Formula & Symmetry & Theory & Atomic volume [Å³/atom] & observed \\
\hline
LiHS & P4/nmm & DFT-r2SCAN & 17 & LiHS (Ama2): volume 15.90 Å³/atom (diffraction) \\
BaNaGe$_2$ & Pnma, #62 & r2SCAN+rVV10 & 28 & - \\
Li2PdCd & Fm-3m & DFT-r2SCAN & 15 & - \\
YBe2Al2 & P4/nmm & DFT-r2SCAN & 16 & - \\
tetragonal double perovskite AuAgCs$_2$Cl$_6$ & - & DFT-HSE06 & 32 & volume 29.98 Å³/atom (diffraction) \\
Bi$_2$LuLaO$_6$ & R3, #146 & r2SCAN+D4 & 16 & - \\
Ca$_2$BrF$_2$ & P4/nmm, #129 & optB86b-vdW & 20 & - \\
GaCsAs & P$\bar{6}$m2, #187 & DFT-r2SCAN & 33 & - \\
TaTi$_2$ & P6/mmm, #191 & DFT-PBEsol & 17 & - \\
PdScAs & F$\bar{4}$3m, #216 & r2SCAN+rVV10 & 19 & - \\
PtAcH$_2$ & P$\bar{6}$m2, #187 & DFT-r2SCAN & 16 & - \\
Ba$_3$H$_2$I$_3$F & P4/nmm, #129 & r2SCAN+rVV10 & 28 & - \\